DFT results

Calculations on MnFeF8 (Imm2) with r2SCAN+U yield a crystal density of 3.76 g/cm3.

Calculations on fluorite-type HoH2 with r²SCAN yield a mean atomic volume of 11.3 Å³/atom. Experimentally, it has a volume of 11.48 Å³/atom (diffraction).